Formula  Space group  Case  Functional  Volume [Å³ per atom]  observed
YRh2Sn  I4/mmm  -  DFT (PBEsol)  17.6  -
Sn3O4  #14  -  optB86b-vdW  16.5  -
Hf2Bi  #139  -  rMS-RPBEl  23.2  -
MnS  #119  -  LAK  22.3  MnS (F-43m): volume 21.95 Å³/atom (diffraction)
NaBeAs  #129  -  PET-OMat-S+D3(BJ) (machine-learned potential)  16.5  NaBeAs (P63/mmc): volume 18.85 Å³/atom (diffraction)
RbMgBi  #129  -2.25% biaxial strain in the (110) plane  TPSS  35.7  -
ordered In0.25Al0.75P  #38  -  DFT (PBEsol)  21.6  -
VWMoRu  F-43m  -  DFT-LDA  14.1  -
Ru2Al3  #139  -4.5% biaxial strain in the (110) plane  AM05  12.6  -
Pd2InF8  #12  -0.5% uniaxial strain along [010]  DFT (PBEsol)  13.9  -
ordered PbSe1.25S0.75  #8  -  r2SCAN meta-GGA  28.5  -
NaLiO  #216  -  SOGGA  11.4  -
Cu2SnS3  #44  -  HSE12  20.3  Cu2SnS3 (Cc): volume 20.06 Å³/atom (293 K, diffraction)
Ti3Au2In  #123  -  HSE06 hybrid DFT  17.7  -
zinc-blende PbTe  -  -  TPSS  49.5  PbTe (Fm-3m): volume 33.90 Å³/atom (diffraction)
RbK2AgO2  #139  -  r2SCAN meta-GGA  23.1  -
ordered Hg0.75Zn0.25Se0.25Te0.75  #25  +2.4% biaxial strain in the (001) plane  DFT (PBEsol)  31.7  -
Cu2HgSiSeS2Te  Cm  -1.5% uniaxial strain along [100]  DFT (PBEsol)  21.5  -
Cd2Mg3ZnTe6  #1  -  DFT (PBEsol)  32.6  -
Ra2YBiO6  C2/m  -  DFT-LDA  15.8  -
WSe3  #221  +2.4% biaxial strain in the (001) plane  DFT (PBEsol)  30.4  -
Pd4Se  #114  -1% biaxial strain in the (001) plane  SCAN+rVV10  15.3  -
TaW5Li4  #65  -  r2SCAN meta-GGA  16.0  -
Sr4CuAu  #123  -  r2SCAN meta-GGA  36.8  -